First-principles data

Calculations on GaAl₂PAs₂ [Imm2] with PET-OMAD-S (machine-learned potential) yield a volume of 22.0 Å³ per atom. Calculations on intermetallic SrCaRh₄Sn₄ [Cmmm] (+3% [001] uniaxial strain) with hybrid DFT (HSE06) yield a volume of 22.3 Å³ per atom. With DFT (PBEsol), we obtain for Ir5CuAl4 [P4/mmm] a volume of 13.2 Å³ per atom. With DFT (r2SCAN), we obtain for ordered GeS₀.₅Se₀.₅ [I4₁/amd] (under 2 GPa pressure) a volume of 20.3 Å³ per atom. With PET-MAD-S 1.6 (machine-learned potential), we obtain for ordered NaCl₀.₇₅Br₀.₂₅ [Pm3̄m] a volume of 23.1 Å³ per atom. With DFT (PBEsol), we obtain for NaLi₂AsBr₆ [R3̄] a volume of 26.6 Å³ per atom. With DFT (PBEsol), we obtain for Ba₂ScO₃F [P4/nmm] a volume of 16.3 Å³ per atom. Calculations on Ga₂Al₂As₃Sb [Cmm2] (+3% [010] uniaxial strain) with hybrid DFT (HSE06) yield a volume of 24.8 Å³ per atom. Calculations on Zn₂Sn₂SSe₂Te [Pmm2] with DFT (PBEsol) yield a volume of 22.9 Å³ per atom. Calculations on intermetallic Sr₄CdAg₃In₄ [Pm] with DFT (PBEsol) yield a volume of 26.9 Å³ per atom. With r2SCAN-L, we obtain for GeSi₄C₄Sn [P3m1] a volume of 13.2 Å³ per atom. With DFT (r2SCAN), we obtain for zinc-blende indium mononitride a volume of 15.6 Å³ per atom. Experiment gives InN (P63mc) a volume of 15.39 Å³/atom (diffraction). With SCAN, we obtain for intermetallic MgYAg₂ [P4/mmm] a volume of 20.6 Å³ per atom. With PET-OMAD-S (machine-learned potential), we obtain for PbAg2Se2 [P-3m1] a volume of 23.6 Å³ per atom. With SevenNet-l3i5 (machine-learned potential), we obtain for cubic barium lead oxide [Pm3̄m] a volume of 16.5 Å³ per atom. When BaPbO3 (C2/m) is measured, the volume is 15.47 Å³/atom (diffraction). With DFT (PBEsol), we obtain for cesium sodium rhodium chloride (Cs₂NaRhCl₆) [P3̄m1] a volume of 29.4 Å³ per atom.